RbSrTiNbO6 (Pm); HSE06; mean atomic volume: 12.8 Å3/atom
ordered Rb0.5Na0.5Li2Sb (R-3m); r2SCAN; mean atomic volume: 24.7 Å3/atom
Na2TlBSe4 (I-4); r2SCAN; mean atomic volume: 25.9 Å3/atom
Fe2GaCrO6 (Pc); r2SCAN+U; mean atomic volume: 9.9 Å3/atom
Na2BaGeTe4 (I-42m); r2SCAN+rVV10; mean atomic volume: 32.2 Å3/atom
LaInS3 (Pnma); PBE; mean atomic volume: 22.4 Å3/atom
AcOBr (P4/nmm); rev-vdW-DF2; mean atomic volume: 23.0 Å3/atom; vs experimental value: volume = 22.62 Å³/atom (diffraction)
Mo7P (Pm-3); PBE; mean atomic volume: 15.3 Å3/atom
YFe(BO3)2 (P-31c); r2SCAN+U; mean atomic volume: 10.4 Å3/atom
RbCu2F6 (I4_1/amd); r2SCAN+rVV10; mean atomic volume: 14.2 Å3/atom
KTi2VO6 (P-1); r2SCAN+rVV10; mean atomic volume: 13.0 Å3/atom
CsSrI3 (Pnma); r2SCAN+rVV10; mean atomic volume: 45.9 Å3/atom
La2Cu2I (R-3m); PBE; mean atomic volume: 28.1 Å3/atom
Ba2PuPoO6 (C2/m); r2SCAN; mean atomic volume: 16.9 Å3/atom
CrSCl (I4_1md); r2SCAN+rVV10; mean atomic volume: 19.6 Å3/atom
Sn2Mo3O8 (R3m); r2SCAN+rVV10; mean atomic volume: 14.7 Å3/atom
KOCN (P4mm); r2SCAN; mean atomic volume: 16.8 Å3/atom
Th3Ni3Sb4 (I-43d); r2SCAN+rVV10; mean atomic volume: 22.0 Å3/atom
RbClO4 (I4_1/amd); r2SCAN; mean atomic volume: 16.4 Å3/atom; vs experimental value: RbClO4 (Pnma): volume = 16.82 Å³/atom (diffraction)
K2CrS2 (Ibam); r2SCAN; mean atomic volume: 26.8 Å3/atom
La5Ni2Sn (Fmmm); r2SCAN; mean atomic volume: 28.1 Å3/atom
FrKAu2Cl6 (P2_1/m); HSEsol; mean atomic volume: 30.4 Å3/atom
NaFe3Pd4 (Pmmm); r2SCAN; mean atomic volume: 14.7 Å3/atom
K3BiBr6 (R3); r2SCAN+rVV10; mean atomic volume: 37.7 Å3/atom